DFT results

crystal	space group	experiment	functional	remark	result
beta-K2SO4	-	a = 5.77 Å (oP28, on the paper's own axes)	r2SCAN	-	lattice constant a 7.460 Å; lattice constant b 5.739 Å; lattice constant c 10.038 Å
Pd2LaAs2	I4/mmm	-	rev-vdW-DF2	-	lattice constant a 4.330 Å; lattice constant c 10.417 Å
MgCu2-type Al2Sc	-	a = 7.58 Å (powder XRD)	r2SCAN	-	lattice constant a 7.556 Å
Tl4Ta2S11	P-1	-	r2SCANh	-	lattice constant a 8.007 Å; lattice constant b 9.040 Å; lattice constant c 13.316 Å; cell angle α 72.17 degrees; cell angle β 88.99 degrees; cell angle γ 85.06 degrees
monoclinic B2S3	P21/c	-	PBE+D3	-	lattice constant a 3.924 Å; lattice constant b 10.715 Å; lattice constant c 18.663 Å; cell angle β 98.08 degrees
spinel Sn3N4	-	a = 9.014 Å (powder X-ray diffraction)	vdW-DF3-opt2	-	lattice constant a 9.085 Å
A15 SnV3	-	a = 4.984 Å (A15)	PBEsol	-	lattice constant a 4.900 Å
NaSb	P21/c	a = 6.8, b = 6.34, c = 12.48 Å (experimental cell quoted from Crystal Structures 1, on the paper's own axes)	rev-vdW-DF2	-	lattice constant a 6.761 Å; lattice constant b 6.340 Å; lattice constant c 12.427 Å; cell angle β 117.16 degrees
orthorhombic BaSi2O5	-	a = 13.512, b = 7.69, c = 4.634 Å (diffraction, on the paper's own axes)	HSEsol	-	lattice constant a 13.425 Å; lattice constant b 7.646 Å; lattice constant c 4.610 Å
Fe3Al2Si3O12	Ia-3d	a = 11.526 Å (almandine)	rVV10	-	lattice constant a 11.656 Å
Ni2Mo3O8	P63mc	a = 5.757, c = 9.88 Å (300 K, powder diffraction)	PBE	-	lattice constant a 5.775 Å; lattice constant c 9.946 Å
zinc-blende CuI	-	a = 6.04 Å (zincblende (B3), 298 K)	BLYP	-	lattice constant a 6.251 Å
ZrSe3	P21/m	a = 5.415, b = 3.753, c = 9.473 Å (295 K, powder X-ray diffraction, on the paper's own axes)	LAK	-	lattice constant a 5.590 Å; lattice constant b 3.828 Å; lattice constant c 9.816 Å; cell angle β 97.61 degrees
LiOH	P4/nmm	a = 3.55, c = 4.33 Å (PH4I type (B10))	AM05	-	lattice constant a 3.556 Å; lattice constant c 4.579 Å
Ag2Mo2O7	P-1	a = 6.097, b = 7.507, c = 7.678 Å (295 K, powder XRD, on the paper's own axes)	r2SCAN0	-	lattice constant a 6.031 Å; lattice constant b 7.559 Å; lattice constant c 7.682 Å; cell angle α 111.08 degrees; cell angle β 92.90 degrees; cell angle γ 112.88 degrees
D022 Pd3Ta	-	a = 3.89 Å (TiAl3 type (DO22))	HSE06+D3	-	lattice constant a 3.835 Å; lattice constant c 7.872 Å
HgBaS2	Pmc21	a = 4.217, b = 14.409, c = 7.335 Å (296 K, diffraction, on the paper's own axes)	r2SCAN+rVV10	-	lattice constant a 4.218 Å; lattice constant b 14.363 Å; lattice constant c 7.337 Å
AgYbGe	P-62m	a = 7.05, c = 4.14 Å (hexagonal ZrNiAl-type, 300 K, diffraction)	revPBE	-	lattice constant a 7.249 Å; lattice constant c 4.311 Å
Ga5Y3O12	Ia-3d	a = 12.277 Å (cubic)	PBEsol	-	lattice constant a 12.272 Å
ZnBr2	I41/acd	a = 11.389, c = 21.773 Å (diffraction)	r2SCAN0	-	lattice constant a 11.801 Å; lattice constant c 21.549 Å
Tm2CdS4	Fd-3m	a = 11.1 Å (spinel)	optB86b-vdW	-	lattice constant a 11.092 Å
half-Heusler NiMnSb	-	a = 5.92 Å (C1_b half-Heusler)	rev-vdW-DF2	-	lattice constant a 5.875 Å
FeNdO3	Pnma	a = 5.589, b = 7.762, c = 5.449 Å (293 K, diffraction, on the paper's own axes)	BLYP	-	lattice constant a 5.787 Å; lattice constant b 7.872 Å; lattice constant c 5.519 Å
wittichenite Cu3BiS3	-	a = 6.706 Å (300 K, powder XRD, on the paper's own axes)	PBE	-	lattice constant a 6.899 Å; lattice constant b 7.733 Å; lattice constant c 10.402 Å
ZrSrO3	Pnma	a = 4.088 Å (on the paper's own axes)	rev-vdW-DF2	-	lattice constant a 5.845 Å; lattice constant b 8.212 Å; lattice constant c 5.794 Å
marcasite-type RuSb2	Pnnm	a = 5.951, b = 6.674, c = 3.179 Å (diffraction, on the paper's own axes)	HSE06	-	lattice constant a 5.938 Å; lattice constant c 3.180 Å
δ-SnAu	P63/mmc	a = 4.32, c = 5.52 Å (NiAs type)	OFR2	-	lattice constant a 4.325 Å; lattice constant c 5.577 Å
NaV2O5	Pmmn	a = 11.316, b = 3.611, c = 4.797 Å (alpha' high-temperature orthorhombic, 300 K, X-ray diffraction, on the paper's own axes)	r2SCAN+rVV10	-	lattice constant a 3.590 Å; lattice constant b 11.222 Å; lattice constant c 4.666 Å
B1 LaN	-	a = 5.3 Å (NaCl type)	r2SCANh	-	lattice constant a 5.300 Å
K2Si2O5	Cc	-	B3LYP	it relaxed far from the starting structure	lattice constant a 16.865 Å; lattice constant b 11.389 Å; lattice constant c 10.112 Å; cell angle β 116.88 degrees
rock-salt KCl	Fm-3m	a = 6.29 Å (face-centered cubic, powder)	r2SCAN0	-	lattice constant a 6.291 Å
NH4Cl	P-43m	-	PBE0	-	lattice constant a 3.862 Å